Compound  Symmetry  Case  lab value  Method  Remark  Result
orthorhombic SiAs₂  -  -  SiAs2 (Pa-3): volume 18.21 Å³/atom (diffraction)  optB86b-vdW  -  average volume per atom 23.0 Å³ per atom
SrBiO₃ (strontium bismuth oxide)  R3  temperature: 900, doping: 19  -  r2SCAN's bands with HSE06's correction to the gap (with spin-orbit coupling)  -  calculated bandgap including spin-orbit coupling (negative if the bands overlap) 2.92 eV
CaMnGeO4  Pnma  -  -  r2SCAN+U  -  mean free path at which the normalized cumulative κph reaches 0.5 at room temperature in r²SCAN+U BTE calculations 44.3 nm; 4-phonon to total scattering rate ratio τ_4ph⁻¹/τ_tot⁻¹ for heat-carrying modes (phonon BTE, r2SCAN+U, 300 K) 5.1 %
ilmenite CdSnO₃  R3̄  carriers: holes  -  PBEsol, with the gap widened to HSE06's  -  ε∞ (scissor-corrected to the HSE06 gap) 4.2; static permittivity εs (HSE06-corrected band gap) 12.2
Co₂Se₂ICl  Pmm2  -  -  r2SCAN+rVV10  the magnetic order is undecided  magnetic moment per atom 0.00 μ_B/atom
Ge₂SbTe₄  C2/m  -  -  r2SCAN+rVV10  -  formation energy per atom -0.01 eV per atom
Na₃RhF₆ (sodium rhodium fluoride)  Fm3̄m  -  -  BSE on r2SCAN  -  F K-edge linear dichroism 0.00 Mb; BSE core-exciton binding energy of the first F K-edge peak 4.5 eV
LiBeBO₃  P2₁/c  -  LiBeBO3 (P-1): volume 8.54 Å³/atom (293 K, diffraction)  PBE0  -  average volume per atom 8.1 Å³ per atom
BaNi₂Ge (barium nickel germanide)  Pmmn  -  -  r²SCAN  -  bulk modulus K 66 GPa
BiSbSeBr  R-3m  -  -  r2SCAN+rVV10  -  average volume per atom 31.9 Å³ per atom
Sc₂SeS₂  Fddd  temperature: 300  -  Boltzmann equation in the hybrid HSE06  -  average lattice thermal conductivity at room temperature from the Boltzmann transport equation (HSE06) 5.07 W/m-K; κL along the lowest-κL direction (HSE06, 300 K) 4.86 W/m-K; κL,max/κL,min (HSE06, 300 K) 1.1; mean phonon Γ/ω (HSE06, 300 K) 1.2 %; κC/(κP + κC) at room temperature (phonon BTE, HSE06) 6.39 %
Ba₄HfAs₄ (barium hafnium arsenide)  P4₂/nmc  -  -  r2SCAN+rVV10  -  modulus of rigidity 17 GPa; modulus of elasticity 45 GPa
CuIn₂Se₃I  Cm  -  -  r²SCAN  -  formation energy per atom -0.59 eV per atom
In₄AsP₃  Amm2  -  -  an optimally tuned hybrid (PBE-based, with a spin-orbit correction)  -  calculated direct–fundamental bandgap difference (optimally tuned hybrid functional) 0.00 eV
Gd₂SnI₂ (gadolinium tin iodide)  R3̄m  -  -  r2SCAN+rVV10  -  crystal density 6.38 g/cm3; formation energy ΔEcp relative to the most competing phases -12 meV/atom; cohesive energy Ec 4.27 eV per atom
Ba2IrO5  Pnma  temperature: 300  -  HSE06  -  HSE06-BTE ratio of four-phonon to total scattering for heat-conducting modes at room temperature 16.3 %; phonon mean free path at 50% cumulative lattice thermal conductivity at room temperature (BTE, HSE06) 6.9 nm